Simulation summary

Within SevenNet-0 (machine-learned potential), ordered Ta0.5Nb0.5W in F-43m, No. 216 is found to have a wavenumber of the lowest-lying optical phonon at the Brillouin zone centre (negative if imaginary) of 87.48 cm-1. defect chalcopyrite zinc gallium selenide (biaxially strained by +3% in the (001) plane) was studied in PBE (remark: doubtful), where its total (electronic + ionic) dielectric constant equals 11.3. hexagonal boron nitride (biaxially strained by -3% in the (0001) plane) was studied in rev-vdW-DF2, where its E_strain equals 58.97 meV/atom and its average in-plane stress (tensile positive) equals -37.51 GPa. Within PBEsol, ordered Ta0.6Nb0.4N in Amm2, No. 38 is found to have an atomic volume of 10.7 Å³/atom. PdGe2 in I4/mcm was studied in PBEsol, where its formation energy from the elements equals -0.23 eV/atom. intermetallic AgMo3 in P4/mmm, No. 123 was studied in PET-MAD-S 1.6 (machine-learned potential) (remark: doubtful: it relaxed to a cell whose proportions differ from the given one's by over 8%), where its isotropic shear modulus μ (Hill approximation) equals 52.90 GPa, its Hill-averaged Young's modulus equals 142.4 GPa, its elastic constant C11 equals 226.1 GPa, its elastic constant C12 equals 115.9 GPa, its elastic constant C13 equals 138.4 GPa and its elastic constant C33 equals 160.7 GPa. NiAg in P63/mmc was studied in MACE-MPA-0 (machine-learned potential), where its elastic constant C44 equals 35.07 GPa, its Poisson's ratio (Voigt–Reuss–Hill average) equals 0.331, its longitudinal wave velocity of the polycrystalline aggregate equals 4.355 km s⁻¹, its vt (polycrystal) equals 2.187 km s⁻¹ and its Debye temperature ΘD from the average sound velocity equals 298.9 K. Within optB88-vdW, ordered Si0.5Ge0.5 in P-6m2, No. 187 is found to have an isotropic shear modulus μ (Hill approximation) of 55.52 GPa, a Hill-averaged Young's modulus of 132.4 GPa, an elastic constant C11 of 153.4 GPa, an elastic constant C12 of 37.94 GPa and an elastic constant C13 of 23.24 GPa. GaAl4PAs4 in R3m, No. 160 (biaxially strained by -1% in the (0001) plane) was studied in PBE, where its total (electronic + ionic) dielectric constant equals 11.9. Within r2SCAN, Ta2Nb2C3Si in R3m, No. 160 is found to have an average DOS within approximately ±0.2 eV of the Fermi level of 0.505 states/eV per atom. anatase titanium dioxide in I4_1/amd, No. 141 (biaxially strained by +1.5% in the (100) plane) was studied in GFN1-xTB (tight binding), where its atomic volume equals 10.3 Å³/atom. In experiments on unstrained TiO2 (I41/amd), the volume is 11.35 Å³/atom (298 K, diffraction). Within MACE-MPA-0 (machine-learned potential), AlInAs2 in P3m1 is found to have a formation energy from the elements of -0.15 eV/atom. indium gallium aluminum arsenide (In3Ga2AlAs6) in C222, No. 21 was studied in r2SCAN, where its B0 equals 65 GPa. Hf3C2N in C2/m, No. 12 (biaxially strained by +2.25% in the (010) plane) was studied in r2SCAN, where its average DOS within approximately ±0.4 eV of the Fermi level equals 0.183 states/eV per atom and its average in-plane stress (tensile positive) equals 12.66 GPa. Within PBE, InGa3B2N6 in P3m1 is found to have an orientationally averaged effective hole mass (harmonic average) of 0.745 m_e. CaLa3As3S in P-6m2 was studied in PBEsol, where its orientationally averaged effective hole mass (harmonic average) equals 0.326 m_e. Within PBE, Al3PAs2 in P3m1, No. 156 (in the Ga3PAs2 lattice) is found to have a Debye temperature ΘD from the average sound velocity of 424.2 K. Cd4SSe3 in Cm was studied in HSE06, where its calculated minimum direct energy gap equals 1.736 eV. Within HSE06@PBE, magnesium zinc oxide (Mg2ZnO3) in P-3m1, No. 164 (biaxially strained by -1% in the (11-20) plane) is found to have a calculated Eg of 5.07 eV. tungsten vanadium oxide (WV3O8) in C2/m, No. 12 was studied in MACE-MPA-0 (machine-learned potential), where its atomic volume equals 11.1 Å³/atom. zirconium niobium nitride (ZrNb2N3) in I4/mmm, No. 139 was studied in PBEsol, where its atomic volume equals 10.9 Å³/atom. magnesium germanium nitride (MgGeN2) in P3m1, No. 156 was studied in r2SCAN, where its atomic volume equals 11.9 Å³/atom. Within RPBE, intermetallic TaCoTi in P3m1, No. 156 (in the TaCoMo lattice) is found to have an average DOS within approximately ±0.2 eV of the Fermi level of 1.420 states/eV per atom, an average vF of 2.301 10⁵ m/s, a spin polarisation of the electronic states near the Fermi level of 24.69 % and a highest spin magnetic moment among all atomic sites of 0.916 μB. Within PET-OMAD-S (machine-learned potential), scandium indium aluminum nitride (ScIn3Al2N6) in P3m1, No. 156 (remark: without LO-TO splitting) is found to have a maximum zone-center phonon frequency (no LO-TO splitting) of 755 cm-1. Within MACE-MPA-0 (machine-learned potential), yttrium lanthanum aluminum oxide (YLaAl2O6) in R3, No. 146 is found to have an elastic constant C44 of 41.20 GPa, a Poisson's ratio (Voigt–Reuss–Hill average) of 0.312, a longitudinal wave velocity of the polycrystalline aggregate of 6.786 km s⁻¹, a vt (polycrystal) of 3.546 km s⁻¹ and a Debye temperature ΘD from the average sound velocity of 515.2 K. Within HSE03, beta-tin nitride in P6_3/m, No. 176 is found to have a calculated minimum direct energy gap of 1.189 eV. In experiments on Sn3N4 (γ, spinel, Fd-3m), the band gap is 1.55 eV. Within rigid-ion Morse (force field), zirconium germanate (ZrGeO4) in R-3m, No. 166 ([1-100]–[0001] shear strain: +1.2%) is found to have an E_strain of 0.155 meV/atom and a stress in shear of 0.156 GPa. barium magnesium niobate (Ba3MgNb2O9) in P-3m1, No. 164 was studied in r2SCAN, where its average electron effective mass equals 0.80 m_e. Within PBEsol, ordered ZnSe0.5S0.5 in P6_3mc, No. 186 (remark: without LO-TO splitting) is found to have a maximum zone-center phonon frequency (no LO-TO splitting) of 329 cm-1. Within PBE, TiNbGe2Si2 in C2 (-1.6% biaxial strain in the (100) plane) is found to have a lattice parameter along the a axis of 4.929 Å, a unit-cell parameter b of 8.400 Å, a unit-cell edge length c of 4.947 Å, a density of 6.318 g/cc, an average nearest-neighbor distance ⟨dNN⟩ of 2.576 Å and a shortest bond length from Ge to its first coordination sphere of 2.589 Å. Within PBE, scandium indium aluminum nitride (Sc2InAlN4) in C2/m, No. 12 (under uniaxial strain of +1.6% in the [100] direction) (remark: doubtful) is found to have an average electron effective mass of 0.64 m_e. rhombohedral barium titanate in R3m, No. 160 was studied in PBE, where its B0 equals 95 GPa. When it is measured, the bulk modulus is 124 GPa (rhombohedral perovskite, 175 K, high-pressure neutron powder diffraction).